Calculated properties

According to SevenNet-0 (machine-learned potential), AlNiPtMg [F-43m] has a mean atomic volume of 14.1 Å³ per atom.
According to PET-OMAD-S (machine-learned potential), W4Ti3 [R-3m] has a mean atomic volume of 15.7 Å³ per atom.
When In2Te3 (F-43m) is measured, the volume is 35.18 Å³/atom (diffraction). At the r2SCAN+D3(BJ) level, In2Te3 [P-3m1] shows a mean atomic volume of 31.5 Å³ per atom.
At the DFT-r2SCAN level, Bi2AuMg6 [P-62m] shows a mean atomic volume of 23.4 Å³ per atom.
In experiments on Cr2VC2 (Cmcm), the volume is 9.27 Å³/atom (diffraction). According to PET-OMat-S (machine-learned potential), Cr2VC2 [Cmc21] has a mean atomic volume of 9.2 Å³ per atom.
According to PET-OMAD-S (machine-learned potential), Ba4N2HBr [R-3m] has a mean atomic volume of 25.8 Å³ per atom.
At the SevenNet-l3i5+D3(BJ) (machine-learned potential) level, Cu2Sb2O2SSe [P4mm] shows a mean atomic volume of 15.5 Å³ per atom.
At the DFT-r2SCAN level, MgHf2Zr [P4mm] shows a mean atomic volume of 22.6 Å³ per atom.
At the DFT-PBEsol level, NiSrGeN [P4/nmm] shows a mean atomic volume of 16.0 Å³ per atom.
According to SevenNet-0 (machine-learned potential), PtZnLa2O6 [R-3] has a mean atomic volume of 12.9 Å³ per atom.
At the MEAM (force field) level, Pd3Co2 [R-3m] shows a mean atomic volume of 13.4 Å³ per atom.
At the PET-MAD-S 1.6 (machine-learned potential) level, MgBa8 [I4/mmm] shows a mean atomic volume of 57.7 Å³ per atom.
When MoPt2 (Immm) is measured, the volume is 14.77 Å³/atom (diffraction). According to PET-OMat-S (machine-learned potential), MoPt2 [Cmmm] has a mean atomic volume of 15.6 Å³ per atom.
At the DFT-PBEsol level, Sr2Mn4SiGe3 [Amm2] (remark: doubtful: it relaxed to a cell whose proportions differ from the given one's by over 8%) shows a mean atomic volume of 17.8 Å³ per atom.
According to DFT-PBEsol, Pt5Rh2Mo2 [C2/m] has a mean atomic volume of 14.6 Å³ per atom.
According to r2SCAN+D3(BJ), SnCu8 [I4/mmm] has a mean atomic volume of 12.3 Å³ per atom.
According to DFT-PBEsol, RuSrSi3 [I4mm] has a mean atomic volume of 17.8 Å³ per atom.
At the DFT-PBEsol level, Ga3NiIr2Ti3 [P-62m] shows a mean atomic volume of 14.3 Å³ per atom.
At the DFT-r2SCAN level, RhNiPt3 [Cm] shows a mean atomic volume of 14.3 Å³ per atom.
At the PET-OMAD-S (machine-learned potential) level, Pd2Cu3AuPt2 [Fmmm] shows a mean atomic volume of 13.9 Å³ per atom.
According to r2SCAN+rVV10, NiCoTi2Ge2 [Pmc21] has a mean atomic volume of 13.5 Å³ per atom.
According to PET-OMat-S+D3(BJ) (machine-learned potential), ordered SbSe1.5S0.5 [Cm] has a mean atomic volume of 25.3 Å³ per atom.
According to r2SCAN+D3(BJ), AsSeCl [P3m1] has a mean atomic volume of 23.9 Å³ per atom.
According to SevenNet-0 (machine-learned potential), AgPd2IrO6 [R3] has a mean atomic volume of 12.1 Å³ per atom.
According to PET-OMat-S (machine-learned potential), SnGe6Se5Te2 [Imm2] has a mean atomic volume of 25.8 Å³ per atom.
At the DFT-PBEsol level, Co2LuY3Mg3 [Pm] shows a mean atomic volume of 22.7 Å³ per atom.
According to DFT-r2SCAN, AlMn3Nb2 [P63/mmc] has a mean atomic volume of 14.3 Å³ per atom.
At the r2SCAN+D3(BJ) level, CaNaP [F-43m] shows a mean atomic volume of 25.2 Å³ per atom.
In experiments on Bi2TeSe2 (R-3m), the volume is 29.43 Å³/atom (diffraction). According to DFT (LDA), Bi2TeSe2 [Cm] has a mean atomic volume of 29.8 Å³ per atom.
According to DFT-PBEsol, PbSnFe10 [C2/m] has a mean atomic volume of 12.5 Å³ per atom.
According to DFT-HSE06, Cs2KNaAu2As2 [Pm] has a mean atomic volume of 34.3 Å³ per atom.
At the BLYP level, PbSn3Ru2 [Fmm2] shows a mean atomic volume of 22.6 Å³ per atom.